DFT results

| formula | symmetry | case | method | remark | computed energy band gap [eV] | measured |
|---|---|---|---|---|---|---|
| Pt4Pd4Bi intermetallic | I4/mmm, no. 139 | (100) surface plane, 8.5 Å film | HISS | - | 0.00 | - |
| strontium palladium copper germanide SrPdCuGe2 | I-4m2, no. 119 | - | HSE12 | - | 0.00 | - |
| MnCo5 | P4/mmm | (101) surface, 7.1 Å film | HSE06 | - | 0.00 | - |
| FeCoNi8 intermetallic | P4/m, no. 83 | - | PBEsol+DMFT | - | 0.00 | - |
| strontium manganese fluoride SrMn2F6 | C2/m, no. 12 | - | HSE06 | not the ground state | 4.49 | - |
| La4AgIn intermetallic | P4/mmm, no. 123 | - | GGA-PBEsol | - | 0.00 | - |
| Ti2NbPt3 intermetallic | Imma, no. 74 | - | PBEsol+DMFT | - | 0.00 | - |
| copper germanium sulphide | Imm2, no. 44 | (010) surface plane, 5.5 Å film | SG4 | doubtful: the gap is so narrow that the bands may be crossed or inverted | 0.08 | bulk Cu2GeS3 (Cc): band gap 1.65 eV (powder, 295 K, quantum-efficiency edge) |
| Hf2ZrNi intermetallic | P4/mmm, no. 123 | (110) surface plane, 8.9 Å film | HSE06 | - | 0.00 | - |
| K2SnBr4 | C2/m | - | HSEsol | - | 3.03 | - |
| ordered InGaS1.5Se1.5 | C2, no. 5 | (100) surface plane, 14.3 Å film | HSE06 | - | 1.15 | - |
| CoPdAu2Sn4 intermetallic | C2/m, no. 12 | (010) surface plane, 6.2 Å film | WC | - | 0.00 | - |